SnVS3Se in P3m1 by PBE+D3(BJ) -> formation energy -0.47 eV/atom
tetragonal HfAl₂BaO₆ in P4/mmm by MACE-MPA-0 (machine-learned potential) -> bulk modulus 180 GPa
rock-salt LaTe in Fm3̄m, (110) in-plane biaxial strain of -0.75% by DFT-r2SCAN -> density of states within about 0.2 eV of the Fermi level 0.674 states/eV per atom, mean Fermi velocity 6.645 10⁵ m/s, energy relative to the unstrained cell 1.122 meV/atom, mean in-plane stress, positive in tension -0.697 GPa
hexagonal PbBiO₂ in P6₃/mmc, lattice fixed to that of AuPbO₂ by DFT-PBE -> mean distance to the nearest neighbour 2.245 Å, mean distance from the Bi site to its 2 nearest neighbours 2.209 Å
NiAs-type CrAs by DFT (LDA) -> volume 15.0 Å³/atom; vs observed: CrAs (Pnma): volume 15.57 Å³/atom (diffraction)
orthorhombic PbCsCl₃ in Amm2 by PBE0 -> theoretical band gap 3.65 eV
hexagonal CuNb in P6₃/mmc by MACE-MPA-0 (machine-learned potential) -> volume 16.9 Å³/atom
trigonal WSnS₂Se₂ in P3m1 by PBE+D3(BJ) -> density of states within about 0.2 eV of the Fermi level 0.244 states/eV per atom
cubic SnNi₄V₄Si₃ in P4̄3m by MACE-MPA-0 (machine-learned potential) -> formation energy -0.22 eV/atom
rhombohedral SnBaTe₂ in R3̄m by WC -> formation energy -0.97 eV/atom
Sn3Se4S2, sheet, +1% uniaxial strain in its plane, at right angles to a shortest lattice vector by DFT-r2SCAN -> electron affinity 5.28 eV
monoclinic Ta₂AlLaO₈ in C2, +2% equibiaxial strain in (100), other strain components zero by DFT-HSE06 -> theoretical band gap 4.92 eV
rhombohedral NiCoSi₄ in R3̄m, pressurized to 2.5 GPa by rev-vdW-DF2 -> density of states within about 0.2 eV of the Fermi level 0.186 states/eV per atom
tetragonal TaTiVC₃ in I4mm, (001) in-plane biaxial strain of -1.6% by DFT-PBEsol -> volume 9.7 Å³/atom
tetragonal NbCrF₆ in I4/mmm, (001) in-plane biaxial strain of +4.5% by DFT-PBE -> net magnetic moment 0.40 μB/atom
tetragonal Ru₃TaNb₂ in P4/mmm by PET-OMAD-S (machine-learned potential) -> formation energy -0.22 eV/atom
hexagonal NiCoRu₂ in P6̄m2 by DFT-PBEsol -> formation energy 0.14 eV/atom
B1 TaC by PET-OMAD-S (machine-learned potential) -> longitudinal speed of sound in a polycrystal 5.934 km/s, transverse speed of sound in a polycrystal 3.267 km/s, elastic Debye temperature 488.4 K; vs observed: Debye temperature 616 K (calorimetric, per gram-atom of alloy, low-temperature heat capacity)
rock-salt InSb by MACE-MPA-0 (machine-learned potential) -> shear modulus (Hill average) 18.09 GPa, Young's modulus (Hill average) 47.98 GPa, elastic constant C11 104.1 GPa, elastic constant C12 16.93 GPa, elastic constant C44 9.09 GPa, Poisson's ratio (Hill average) 0.326; vs observed: InSb (F-43m): shear modulus 22.1 GPa (isotropic average of measured elastic constants), Poisson's ratio 0.298 (isotropic average of measured elastic constants); InSb (zincblende, F-43m): Young's modulus 61.9 GPa (isotropic polycrystal average)
BiVSe4 in Cmcm by PBE+D3(BJ) -> formation energy -0.26 eV/atom
monoclinic AlGa₂BAs₄ in Pm, uniaxial strain ∥ [100]: -0.75% by DFT-PBE -> longest distance from Al to its first shell of neighbours 2.464 Å, mean transverse strain 0.229 %
LaH3 in Fm-3m, -0.5% uniaxial strain along [110] by revPBE (remark: doubtful) -> density of states within about 0.2 eV of the Fermi level 0.020 states/eV per atom
monoclinic Al₂GaInO₆ in Cm, (010) in-plane biaxial strain of +4.5% by mBJ -> mean electron effective mass 0.39 m_e
ReMoS₄, two-dimensional (2D) nanosheet, ε_biax = -3% in plane by r2SCAN+SOC -> work function 4.57 eV